HSE06 predicts that the (110) surface of MgInBi (F-43m) (12.4 Å film) has a theoretical band gap of 0.00 eV.

mBEEF predicts that InCrO3 (R-3) has a maximum local spin moment of 2.931 μ_B. Experiment gives InCrO3 (Pnma) an ordered moment of 2.5 μB (for Cr, at 1.5 K, by neutron diffraction, on a polycrystal).

r²SCAN+SOC predicts that Sr4Sb2N (I4/mmm) (remark: doubtful: it includes the strain energy of another functional's geometry) has an E_f of -1.11 eV/atom.

HSEsol gives a neutral Ru-on-Sc antisite (site 1 of 2) in Sc2Ru4GaAl (P4/mmm) (32-atom cell) a DOS near E_F (about ±0.4 eV) of 0.777 states/eV per atom.

HSE12+SOC gives the (110) face of HfZrMoZn (P4mm) (7.1 Å film) (remark: doubtful) a DOS near E_F (about ±0.2 eV) of 0.685 states/eV per atom.

MGGAC gives Pb substituting for Ag in RbKAg2Te2 (P-3m1) (1 in 8) a net spin magnetic moment per cell of 1 μ_B and a maximum local spin moment of 0.300 μ_B.

rVV10 predicts that a two-dimensional structure of NbMo2Se4Te2 (Cm) (1 layer) has an energy of cleavage of 0.45 J/m^2.

MN15 gives Re substituting for Ta in rhombohedral Ba2BiTaO6 (1 in 4) (remark: doubtful) a theoretical maximum bandgap in the neighbourhood of the Fermi energy of 3.673 eV. As measured, Ba2BiTaO6 (R-3) has a band gap of 3.2 eV (film, 40 nm, optical absorption).

PBEsol predicts that double perovskite NaLa2IrO6 has a DOS near E_F (about ±0.4 eV) of 0.448 states/eV per atom, a spin polarisation of the electronic states near the Fermi level of -59.73 % and a maximum local spin moment of 0.900 μ_B.

r2SCAN predicts that Ba2Cu2Cr2TeS5 (Pm) (remark: doubtful) has a hole conductivity effective mass (directional harmonic mean) of 1.042 m_e.

r²SCAN+rVV10 gives a neutral Pb vacancy in Zr6Pb2O (P4/mnc) (36-atom cell) a DOS near E_F (about ±0.4 eV) of 0.769 states/eV per atom.

r2SCAN gives Hf6CN (P312) an isotropic aggregate V_S of 2.559 km/s and a θ_D from the mean sound velocity of 325.7 K.